First-principles data

MgCdW2O8 (space group P2), lattice parameters set to MgZnW2O8 values | GGA-PBE | computed VBM–CBM gap: 3.15 eV
SnHfGe2 (space group R3m) | GGA-PBE (remark: doubtful) | electronic density of states near the Fermi level (within about 0.2 eV): 0.142 states/eV per atom
TiTaAl2 (space group Pmmm) | GGA-PBEsol | electronic density of states near the Fermi level (within about 0.2 eV): 0.632 states/eV per atom | mean Fermi speed: 4.119 10⁵ m/s
Cu2MnGaSe4 (space group I-4), +1% [001] uniaxial strain | GGA-PBEsol | a: 5.499 angstrom | cell parameter along the c axis: 11.30 angstrom | crystal density: 5.517 g/cc | average nearest-neighbor distance ⟨d_NN⟩: 2.390 angstrom | minimum first-shell distance around Ga: 2.429 angstrom | maximum first-shell bond length around gallium: 2.429 angstrom
Sr3Pb3Nb4S16 (space group C2/m) | GGA-PBEsol | electron band mass: 0.91 m0
Chevrel-phase NdMo6Se8 | PET-OMat-S (machine-learned potential) | enthalpy of formation: -0.73 eV atom⁻¹
Cr2AlC MAX phase | DFT-LDA (remark: doubtful: it includes the strain energy of another functional's geometry) | enthalpy of formation: -0.23 eV atom⁻¹
ScNbGe4 (space group F222) | GGA-PBEsol | atomic volume: 16.6 A^3/atom
Mn6AuGaC2 (space group P4/mmm), +1% isotropic strain within the (100) plane | WC (remark: doubtful: it includes the strain energy of another functional's geometry) | energy difference ΔE with respect to the unstrained lattice: 7.449 meV atom⁻¹
GaAs, +2% isotropic strain within the (110) plane | Tersoff (force field) | energy difference ΔE with respect to the unstrained lattice: 7.697 meV atom⁻¹ | avg. in-plane stress (+ = tension): 2.705 GPa
MoS2, isolated sheet, in-plane uniaxial ε = +1.6%, ⊥ shortest lattice translation, other dimensions kept constant | GGA-PBEsol | energy difference ΔE with respect to the unstrained lattice: 2.885 meV atom⁻¹ | σ_2D (uniaxial, tensile positive): 2.151 N/m
Nb3Mo3C2N4 (space group P-3m1) | PET-MAD-S 1.6 (machine-learned potential) | bulk elastic modulus: 279 GPa
Ga2Al2N3Sb (space group Pm) | PET-OMat-S (machine-learned potential) | atomic volume: 14.8 A^3/atom
tetragonal KNbO3 | GGA-PBEsol | enthalpy of formation: -2.64 eV atom⁻¹; vs experimental value: KNbO3 (orthorhombic perovskite, Amm2): formation enthalpy = -1336 kJ/mol, or -2.769 eV/atom (powder, 298 K, oxide melt solution calorimetry with thermochemical cycle)
Cs2SiSe4 (space group C2/m) | GGA-PBE | computed VBM–CBM gap: 1.74 eV
Bi3Te2Se (space group P3m1), -1.5% [1-100] uniaxial strain | HSE (remark: doubtful: the step to a band edge, which was taken from another method's bands, may not hold here) | computed VBM–CBM gap: 0.35 eV
Zr3GeSn2 (space group Cm) | GGA-PBE | enthalpy of formation: -0.46 eV atom⁻¹
CsRbFCl (space group P4mm), +1.5% [110] uniaxial strain | GGA-PBE (remark: without LO-TO splitting) | highest-frequency Γ mode without LO–TO splitting: 170 1/cm
EuPt6Ga2Al4 (space group Immm) | PBE+U | atomic volume: 16.9 A^3/atom
MoSe2, isolated sheet | HSE06@PBE | ionization potential: 5.47 eV
half-Heusler TiCoSb (space group F-43m), at 4 GPa | r2SCAN+rVV10 | hole effective mass (harmonic mean over directions): 0.712 m0; vs experimental value: TiCoSb (half-Heusler C1b, F-43m) at ambient pressure: hole mass = 1.9 m_e (single crystal, heavy holes, ARPES)
GeSiN2 (space group P3m1) | PET-OMat-S+D3(BJ) (machine-learned potential) | enthalpy of formation: -0.59 eV atom⁻¹
Sb2Te3 (space group R-3m) | PBE+D3(BJ) | atomic volume: 31.3 A^3/atom; vs experimental value: volume = 31.24 Å³/atom (diffraction)
Ti2Si3C5 (space group R3m) | GGA-PBE | atomic volume: 11.6 A^3/atom
SnCoVO4 (space group Imma) | PBE+U | maximum atom-resolved spin moment: 2.690 μB
CrSi (space group P6_3/mmc), spin-restricted | GGA-PBE | electronic density of states near the Fermi level (within about 0.4 eV): 1.126 states/eV per atom | energy referenced to the state obtained from a ferromagnetic (FM) initial guess: 54.55 meV per Cr atom
hcp Cu, +1.6% biaxial strain parallel to (0001), zero out-of-plane strain | LDA (VWN) | electronic density of states near the Fermi level (within about 0.2 eV): 0.325 states/eV per atom | mean Fermi speed: 9.957 10⁵ m/s
SbScSe2Te (space group R3m) | DFT-LDA | computed VBM–CBM gap: 0.42 eV
ScAlP2 (space group R-3m) | PET-OMAD-S (machine-learned potential) (remark: without LO-TO splitting) | highest-frequency Γ mode without LO–TO splitting: 322 1/cm
cubic BaTiO3 (space group Pm-3m) | GGA-PBEsol | electron band mass: 0.56 m0; vs experimental value: BaTiO3 (P4mm): electron mass = 6.5 m_e (n-type)
Sr2RuSnO6 (space group P4/mmm), 5 GPa | GGA-PBEsol (remark: doubtful) | atomic volume: 12.3 A^3/atom
TiNi4As2 (space group P42/mnm), +3% uniaxial strain along [110] | r²SCAN | electronic density of states near the Fermi level (within about 0.4 eV): 0.786 states/eV per atom